Computed values

α-GeTe (R3m) / DFT (PBE) / lattice parameter a 4.226 Å / lattice parameter c 10.90 Å / D_calc 5.914 g/cm3 / average nearest-neighbor distance 2.853 Å / minimum distance between any two atoms 2.853 Å [measured: a = 4.173, c = 10.691 Å (300 K, diffraction), density 6.2 g/cm³ (approximate)]
monoclinic GaIn5S2Se4 (Cm, #8), ultrathin sheet, layer count 2 / r2SCAN+D3(BJ) / ionization energy 6.02 eV
YFe2Si2 (I4/mmm) / revPBE / computed E_gap 0.00 eV
monoclinic hafnium titanate (P2_1, #4) / DFT (PBE) / volume 10.8 Å³ per atom
monoclinic nickel thiophosphate (C2/m, #12), ultrathin sheet, 1L / PBE+D3(BJ) (remark: not the ground state) / E_f -0.27 eV/atom
trigonal manganese diiodide (P-3m1, #164), ultrathin sheet, layer count 2 / DFT (LDA) (remark: not the ground state) / electron affinity (EA) 4.75 eV
zircon (ZrSiO4), (110) surface, film thickness 4.7 Å / RPBE / ionization energy 7.58 eV
monoclinic GeMo2Si5V (Cm, #8) / SevenNet-0 (machine-learned potential) / arithmetic mean of the Voigt and Reuss shear moduli 64.18 GPa / Hill-averaged Young's modulus 172.8 GPa / Poisson's ratio from the Hill-averaged bulk and shear moduli 0.347 / longitudinal sound velocity v_l (polycrystalline) 6.671 km s⁻¹ / v_t (polycrystal) 3.233 km s⁻¹ / elastic Debye temperature θ_D 452.1 K
RuNiAl2 (P4/mmm), (110) surface, 8.4 Å film / DFT (r2SCAN) / surface energy per unit area 2.13 J/m2
trigonal CK2Sn2Te (P3m1, #156), (11-20) surface, film thickness 3.8 Å / DFT (PBEsol) / average nearest-neighbor distance 2.720 Å / slab thickness between the outermost nuclei 3.364 Å / minimum distance between any two atoms 2.084 Å
MnFe2 (P-3m1), (0001) surface, 4.8 Å film / DFT (PBE) / work function φ 3.90 eV
rhombohedral Bi2SeTe2 (R-3m, #166) / PBE+D3(BJ) / lattice parameter a 4.298 Å / lattice parameter c 29.74 Å [measured: a = 4.28, c = 29.86 Å (tetradymite type, hexagonal axes)]
orthorhombic Co4GeSi3 (Amm2, #38) / LAK / DOS within ~0.4 eV of E_F 0.466 states/eV per atom / electron spin polarization in an energy window around E_F -39.17 % / maximum local spin moment 0.824 Bohr magnetons
palladium, slab cut parallel to the (111) plane, around 13 Å in thickness / DFT (PBEsol) / DOS within ~0.2 eV of E_F 2.194 states/eV per atom
orthorhombic HfO4Sr2 (Pbam, #55), (010) surface, film thickness 15.5 Å / PBE0@PBE / electron affinity (EA) 0.89 eV
monoclinic PtS2Se2Sn (Pm, #6) / MACE-MPA-0+D3(BJ) (machine-learned potential) / bulk modulus B_0 44 GPa
monoclinic CCr2NNb2 (P2_1/m, #11), (010) surface, film thickness 4.6 Å / DFT (PBEsol) (remark: doubtful) / surface energy per unit area 3.35 J/m2
rhombohedral AlGaIn2O6 (R3, #146) / DFT (PBEsol) / v_t (polycrystal) 3.626 km s⁻¹ / elastic Debye temperature θ_D 547.9 K
orthorhombic IGZO (Imma, #74), neutral O vacancy (V_O) (next to 1 Ga, 2 In and 1 Zn), vs. pure elements, 28 atoms/cell / DFT (PBEsol) / formation energy E_f 4.17 eV
InGaTe5 (I-4), (100) surface, 4.0 Å film / DFT (LDA) (remark: doubtful: it includes the strain energy of another functional's geometry) / surface energy per unit area 0.35 J/m2
trigonal SiSn (P3m1, #156), Bi dopant on a Sn site (Bi_Sn) (next to 4 Sn), 1 out of 12 / DFT (PBEsol) / ΔE_sub 0.59 eV
monoclinic Cd3Mg3S5Se3Zn2 (Cm, #8) / DFT (PBE) / E_f -0.92 eV/atom
PtNi4 (C2/m), (100) surface, 10.8 Å film / RPBE / computed E_gap 0.00 eV
zirconium mononitride, slab cut parallel to the (10-10) plane, around 8 Å in thickness / DFT (PBE) / lattice parameter a 3.191 Å / b-axis length 5.496 Å / average nearest-neighbor distance 2.242 Å / out-of-plane distance between the outermost atoms 6.913 Å
orthorhombic Al2Ba3Si2 (Immm, #71), (100) surface, film thickness 10.6 Å / DFT (PBEsol) / average nearest-neighbor distance 2.898 Å / slab thickness between the outermost nuclei 9.242 Å / minimum distance between any two atoms 2.403 Å
orthorhombic In2N5Sc2Y (Immm, #71), (010) surface, film thickness 9.3 Å / DFT (PBEsol) / ionization energy 3.90 eV
cubic Al2CoIr (Fm-3m, #225), (110) surface, film thickness 12.4 Å / MACE-MPA-0 (machine-learned potential) / surface energy per unit area 1.95 J/m2
orthorhombic AlAsInP (Pmm2, #25), neutral P on the As site (P_As), vs. pure elements, 32 atoms/cell / DFT (PBE) (remark: doubtful: it includes the strain energy of another functional's geometry) / formation energy E_f -0.24 eV
WC-type niobium mononitride (P-6m2, #187), (11-20) surface, film thickness 7.3 Å / DFT (PBEsol) / work function φ 4.13 eV [measured: NbN (phase not stated): work function 3.92 eV]
oP10-chromium tetraboride / DFT (r2SCAN) / DOS within ~0.4 eV of E_F 0.108 states/eV per atom
orthorhombic BiSbYb (Amm2, #38), (010) surface, film thickness 9.1 Å / DFT (r2SCAN) / work function φ 3.73 eV
In3Ga4AlN8 (Pm), C substituting for N (site 4 of 8), 12.5% C / DFT (r2SCAN) / computed widest gap in the density of states around E_F 0.336 eV / computed gap between the highest occupied and lowest unoccupied levels 0.000 eV